CuInSiO4 (space group Imma, no. 74)
functional: HSEsol
computed widest gap near the Fermi level: 1.622 eV
computed gap between filled and empty levels: 1.622 eV

grossite (CaAl4O7)
functional: DD-r2SCANH
computed widest gap near the Fermi level: 8.006 eV
computed gap between filled and empty levels: 8.006 eV

Ge8SSe6Te (space group P1), Ag substituting for Ge (site 4 of 8), 1 in 24
functional: HSE06
remark: doubtful: it relaxed to a cell whose proportions differ from the given one's by over 8%
computed widest gap near the Fermi level: 0.537 eV
computed gap between filled and empty levels: 0.000 eV

Ba2SrBr6 (space group P31m, no. 157), neutral native Sr interstitial, 27-atom supercell
functional: r2SCAN
computed widest gap near the Fermi level: 4.002 eV

Rb2AuCl (space group R-3m, no. 166)
functional: HSE06
computed widest gap near the Fermi level: 3.201 eV
computed gap between filled and empty levels: 3.201 eV

ZrSn4S2Se8 (space group P3m1, no. 156)
functional: LDA
computed widest gap near the Fermi level: 0.439 eV
computed gap between filled and empty levels: 0.439 eV

In3Ga4P4As3 (space group R3m, no. 160)
functional: HSE06
computed widest gap near the Fermi level: 0.916 eV
computed gap between filled and empty levels: 0.916 eV

Cs2PdS2 (space group Immm, no. 71), substitutional Cl impurity at the S site, 1 of 14 replaced
functional: PBE0
computed widest gap near the Fermi level: 2.139 eV
computed gap between filled and empty levels: 2.139 eV
net spin moment of the cell: 1 μB
largest spin moment on one atom: 0.564 μB

rutile TiO2 (space group P42/mnm, no. 136), substitutional Br impurity at the O site, with 12.5% bromine
functional: HISS
remark: doubtful
computed widest gap near the Fermi level: 1.667 eV
measured: undoped TiO2 (rutile, P42/mnm): band gap 3.0 eV (bulk)

NaGaGeS4 (space group I-4, no. 82), substitutional B impurity at the Ge site, 1 of 4 replaced
functional: HSE06
computed widest gap near the Fermi level: 3.188 eV
computed gap between filled and empty levels: 0.311 eV
net spin moment of the cell: 1 μB
largest spin moment on one atom: 0.148 μB

La3Au3Bi4 (space group I-43d)
functional: TM
computed widest gap near the Fermi level: 0.438 eV
computed gap between filled and empty levels: 0.438 eV

BiNbO4 (space group P-1), Sc substituting for Nb (site 1 of 2), 1 in 4
functional: HSE03
remark: doubtful
computed widest gap near the Fermi level: 1.685 eV
measured: BiNbO4 (P-1): optical gap 3.36 eV (at an unstated temperature, by diffuse reflectance, on a polycrystal)

Mg3Zn3S4Se2 (space group Cm, no. 8)
functional: PBEsol
computed widest gap near the Fermi level: 2.126 eV
computed gap between filled and empty levels: 2.126 eV

V2O5 (space group P21/c, no. 14), substitutional N impurity at the O site (site 3 of 3), with 5% nitrogen
functional: HSE06+D3(BJ)
remark: doubtful
computed widest gap near the Fermi level: 2.408 eV
measured: undoped V2O5 (Pmmn): optical gap 2.31 eV (powder, diffuse reflectance)

BaYAgTe3 (space group Cmcm), Sr substituting for Ba, 1 in 6
functional: HSE06
computed widest gap near the Fermi level: 1.408 eV
computed gap between filled and empty levels: 1.408 eV

Na2LaO6I (space group R-3, no. 148), substitutional F impurity at the O site, 1 of 18 replaced
functional: r2SCAN+D3(BJ)-ATM
remark: doubtful
computed widest gap near the Fermi level: 1.382 eV

FrAsTeO6 (space group P312, no. 149), neutral Li at an interstitial site, 27-atom supercell
functional: HSE06
computed widest gap near the Fermi level: 3.825 eV
computed gap between filled and empty levels: 0.000 eV

chalcopyrite ZnSiP2 (space group I-42d, no. 122), substitutional Ru impurity at the Si site, with 25% ruthenium
functional: HSE06
computed widest gap near the Fermi level: 0.906 eV
computed gap between filled and empty levels: 0.906 eV
measured: undoped ZnSiP2 (chalcopyrite, I-42d): band gap 2.07 eV

MgCdZn2Te4 (space group Pm, no. 6)
functional: HSE06
computed widest gap near the Fermi level: 1.964 eV
computed gap between filled and empty levels: 1.964 eV

As2Se5 (space group Fdd2)
functional: r2SCANh
computed widest gap near the Fermi level: 2.680 eV
computed gap between filled and empty levels: 2.680 eV

In3Ga3Al2N8 (space group C222, no. 21)
functional: HSE06
computed widest gap near the Fermi level: 2.214 eV
computed gap between filled and empty levels: 2.214 eV

zinc-blende MgS, neutral Li at an interstitial site, 54-atom supercell
functional: AM05
computed widest gap near the Fermi level: 3.354 eV
computed gap between filled and empty levels: 0.000 eV

MgBe2Se3 (space group Cc), S substituting for Se (next to 3 Be and 1 Mg), 16.7% S
functional: HSE06
computed widest gap near the Fermi level: 3.489 eV
computed gap between filled and empty levels: 3.489 eV

WSeTe (space group Pmmn)
functional: HSE06
computed widest gap near the Fermi level: 1.292 eV
computed gap between filled and empty levels: 1.292 eV

Sr2CoZnO2Se2 (space group Cm, no. 8), neutral Se vacancy (next to 3 Co), 32-atom supercell
functional: r2SCAN0
remark: doubtful: the cell, or its vacuum, may be too small for this result
computed widest gap near the Fermi level: 2.404 eV
computed gap between filled and empty levels: 2.404 eV

La2Zr2O5Te2 (space group I4/mmm, no. 139), neutral La on the Zr site, 33-atom supercell
functional: r2SCAN
computed widest gap near the Fermi level: 1.233 eV
computed gap between filled and empty levels: 0.000 eV

HgZnSe2 (space group P3m1, no. 156), neutral native Hg interstitial, 48-atom supercell
functional: SCAN0
computed widest gap near the Fermi level: 1.331 eV
computed gap between filled and empty levels: 1.331 eV

InGa2TeSe2 (space group P3m1), neutral Ga vacancy (next to 1 In and 3 Se), 48-atom cell
functional: HSE06+D3(BJ)
remark: doubtful: the moment doesn't fit the electron count, so bands are partly filled on this k-mesh
computed widest gap near the Fermi level: 0.693 eV
computed gap between filled and empty levels: 0.022 eV
net spin moment of the cell: 0.861 μB
largest spin moment on one atom: 0.076 μB

Al4CO4 (space group Cmc21), Mn substituting for Al (site 3 of 3), 1 in 24
functional: HSE06
computed widest gap near the Fermi level: 2.401 eV
computed gap between filled and empty levels: 2.401 eV
net spin moment of the cell: 4 μB
largest spin moment on one atom: 3.637 μB

wurtzite GaN (space group P63mc), Na substituting for Ga, 1 in 18
functional: LDA
computed widest gap near the Fermi level: 1.692 eV
computed gap between filled and empty levels: 0.000 eV
measured: undoped GaN (wurtzite, P63mc): band gap 3.42 eV (300 K)

CdHg2Zn3S6 (space group P3m1, no. 156)
functional: LDA
computed widest gap near the Fermi level: 0.221 eV
computed gap between filled and empty levels: 0.221 eV

NaGeP (space group P3m1, no. 156), neutral Kr at an interstitial site, 72-atom supercell
functional: HSEsol
computed widest gap near the Fermi level: 1.256 eV
computed gap between filled and empty levels: 1.256 eV